* Ir$_{2}$PdIn$_{2}$Ga [I4mm]: DFT (PBEsol) v$_{L}$ (polycrystal) 4.269 km/s, polycrystalline transverse sound velocity 1.930 km/s, Debye temperature (elastic) 257.9 K
* TiMo2Cu [F-43m]: MACE-MPA-0 (machine-learned potential) v$_{L}$ (polycrystal) 5.314 km/s, polycrystalline transverse sound velocity 2.205 km/s, Debye temperature (elastic) 301.4 K
* Ta$_{3}$NbNi$_{2}$ [Fmm2]: DFT (PBEsol) v$_{L}$ (polycrystal) 4.973 km/s, polycrystalline transverse sound velocity 2.467 km/s, Debye temperature (elastic) 332.6 K
* CoRh$_{7}$ [Fm-3m]: PET-OMat-S (machine-learned potential) (remark: not the ground state) v$_{L}$ (polycrystal) 5.858 km/s, polycrystalline transverse sound velocity 3.393 km/s, Debye temperature (elastic) 468.1 K
* Y$_{3}$Zr$_{2}$TiN$_{6}$ [C2/m]: DFT (PBEsol) v$_{L}$ (polycrystal) 8.116 km/s, polycrystalline transverse sound velocity 4.907 km/s, Debye temperature (elastic) 697.2 K
* Ti$_{3}$CoIr$_{2}$Al$_{6}$ [Cmmm]: DFT (PBEsol) (remark: doubtful: it relaxed to a cell whose proportions differ from the given one's by over 8%) v$_{L}$ (polycrystal) 6.129 km/s, polycrystalline transverse sound velocity 3.482 km/s, Debye temperature (elastic) 474.4 K
* Ta$_{2}$Mo$_{3}$W [Cmmm]: DFT (PBEsol) v$_{L}$ (polycrystal) 5.413 km/s, polycrystalline transverse sound velocity 2.854 km/s, Debye temperature (elastic) 376.7 K
* Ba2Cd2In [Immm]: DFT (PBEsol) v$_{L}$ (polycrystal) 2.741 km/s, polycrystalline transverse sound velocity 1.467 km/s, Debye temperature (elastic) 152.0 K
* SrLaN4 [C2]: DFT (PBEsol) v$_{L}$ (polycrystal) 5.128 km/s, polycrystalline transverse sound velocity 2.751 km/s, Debye temperature (elastic) 375.1 K
* Zn$_{5}$S$_{3}$TeSe [P1]: DFT (PBEsol) v$_{L}$ (polycrystal) 4.738 km/s, polycrystalline transverse sound velocity 2.513 km/s, Debye temperature (elastic) 301.4 K
* Mo$_{3}$AsP$_{2}$ [P-62c]: DFT (PBEsol) v$_{L}$ (polycrystal) 7.061 km/s, polycrystalline transverse sound velocity 4.038 km/s, Debye temperature (elastic) 545.3 K
* CoNi$_{3}$In$_{4}$ [Im-3m]: MACE-MPA-0 (machine-learned potential) v$_{L}$ (polycrystal) 4.361 km/s, polycrystalline transverse sound velocity 2.127 km/s, Debye temperature (elastic) 285.2 K
* Nb$_{5}$VMo$_{2}$ [C2]: r2SCAN meta-GGA v$_{L}$ (polycrystal) 5.337 km/s, polycrystalline transverse sound velocity 2.120 km/s, Debye temperature (elastic) 279.2 K
* BaCaNb$_{2}$B$_{8}$ [Immm]: DFT (PBEsol) v$_{L}$ (polycrystal) 8.274 km/s, polycrystalline transverse sound velocity 5.293 km/s, Debye temperature (elastic) 777.8 K
* Sc$_{2}$Se$_{3}$ [C2/m]: DFT (PBEsol) v$_{L}$ (polycrystal) 4.618 km/s, polycrystalline transverse sound velocity 2.757 km/s, Debye temperature (elastic) 318.8 K
* Al2Nb4MoW5 [Cm]: DFT (PBEsol) v$_{L}$ (polycrystal) 5.117 km/s, polycrystalline transverse sound velocity 2.424 km/s, Debye temperature (elastic) 321.9 K
* BaSrGa [F-43m]: PET-MAD-S 1.6 (machine-learned potential) v$_{L}$ (polycrystal) 2.697 km/s, polycrystalline transverse sound velocity 1.515 km/s, Debye temperature (elastic) 143.1 K
* Ti3Al [I4/mmm]: r2SCAN meta-GGA v$_{L}$ (polycrystal) 7.102 km/s, polycrystalline transverse sound velocity 4.112 km/s, Debye temperature (elastic) 532.3 K; vs measured: Ti3Al (P63/mmc): Debye temperature 495 K (polycrystal, calorimetric, specific heat)
* TiV$_{3}$Rh$_{2}$Pt$_{2}$ [Fmmm]: DFT (PBEsol) v$_{L}$ (polycrystal) 5.813 km/s, polycrystalline transverse sound velocity 3.110 km/s, Debye temperature (elastic) 431.6 K
* Sr3Zn3BiAs2H3 [R3]: DFT (PBEsol) v$_{L}$ (polycrystal) 4.081 km/s, polycrystalline transverse sound velocity 2.453 km/s, Debye temperature (elastic) 301.8 K
* CaMgIn$_{2}$ [Fm-3m]: SOGGA11 v$_{L}$ (polycrystal) 3.264 km/s, polycrystalline transverse sound velocity 1.562 km/s, Debye temperature (elastic) 173.0 K
* RuTiAl [I4mm]: DFT (PBEsol) v$_{L}$ (polycrystal) 6.446 km/s, polycrystalline transverse sound velocity 3.419 km/s, Debye temperature (elastic) 467.0 K
* MgZn$_{2}$Hg$_{3}$S$_{5}$Se [Cm]: DFT (PBEsol) v$_{L}$ (polycrystal) 3.867 km/s, polycrystalline transverse sound velocity 1.805 km/s, Debye temperature (elastic) 212.1 K
* SrCaAuBi [F-43m]: MACE-MPA-0 (machine-learned potential) v$_{L}$ (polycrystal) 2.765 km/s, polycrystalline transverse sound velocity 1.483 km/s, Debye temperature (elastic) 158.8 K